DFT results

formula, space group, case, method, remark, ω_max(Γ) [cm-1], expt.
Zn6SeS2Te3, P31m, biaxially strained by -1.6% in the (0001) plane, PET-OMat-S (machine-learned potential), without LO-TO splitting, 284, -
LiCaGaAs2, P3m1, "(0001) biaxial strain, ε∥ = -3.6%, ε⊥ = 0", GGA-PBE, without LO-TO splitting, 408, -
YAlO3, R-3c, "(0001) biaxial strain, ε∥ = +1%, ε⊥ = 0", GGA-PBEsol, without LO-TO splitting, 739, -
Rb2FBr, P4/mbm, -, GGA-PBE, without LO-TO splitting, 207, -
WCo2, Fd-3m, -, SevenNet-0 (machine-learned potential), without LO-TO splitting, 402, -
In3GaSe4, I-42m, on the lattice of In3GaTe4, LDA, without LO-TO splitting, 236, -
rock salt AgF, Fm-3m, under uniaxial strain of +1.2% in the [001] direction, PET-MAD-S 1.6 (machine-learned potential), without LO-TO splitting, 208, "unstrained AgF (NaCl structure, Fm-3m): zone-centre TO phonon 170 cm⁻¹"
Rb4ZnHgCl8, Pm, -, SevenNet-l3i5 (machine-learned potential), without LO-TO splitting, 271, -
Pt3Sn7, Im-3m, -, PET-OMAD-S (machine-learned potential), without LO-TO splitting, 201, -
BiMn2SbO6, Cm, -, PET-OMat-S (machine-learned potential), without LO-TO splitting, 612, -
zinc blende GaP, F-43m, "uniaxially strained by +2% along [110], zero transverse strain", PBE+D3, without LO-TO splitting, 346, unstrained GaP (F-43m): highest zone-centre phonon 364.8 cm⁻¹ (far-infrared ellipsometry)
InGaAs2, P3m1, at the lattice parameters of InGaP2, GGA-PBEsol, without LO-TO splitting, 287, -